DFT results

Within HSE06@PBE, AlGaAs2 (P3m1) is found to have a theoretical band gap of 1.42 eV.
Within DFT-PBE, a (100)-oriented TiPtSi2 surface (No. 31) (8.1 Å thick film) is found to have a density of states within about 0.2 eV of the Fermi level of 0.499 states/eV per atom.
Within PBEsol+D3(BJ), HgZn3S2Se2 (No. 1) is found to have a theoretical band gap of 0.63 eV.
Within DFT-PBE, the (100) surface of CoCuAl2 (Pmn21) (4.1 Å film) (remark: doubtful: it includes the strain energy of another functional's geometry) is found to have a surface energy of 1.32 J/m².
Hg2SSe (No. 156) was studied in DFT-PBEsol, where its lattice constant a equals 4.248 Å, its lattice constant c equals 6.953 Å, its density equals 7.829 g/cm³, its mean distance to the nearest neighbour equals 2.576 Å and its shortest distance between two atoms equals 2.548 Å.
Within DFT (LDA), a (010)-oriented monoclinic Ga2Se3 surface (11.7 Å thick film) is found to have a theoretical band gap of 1.23 eV. As measured, bulk Ga2Se3 (β, Cc) has a band gap of 1.96 eV (300 K, indirect, electroabsorption).
Within DFT-PBEsol, a (001)-oriented rock-salt SnAs surface (No. 225) (11.4 Å thick film) is found to have a work function of 4.58 eV.
delta-MoN (No. 186) was studied in DFT-PBEsol, where its lattice constant a equals 5.675 Å and its lattice constant c equals 5.620 Å. Measurements on it find a = 5.742, c = 5.619 Å (hexagonal delta, powder XRD).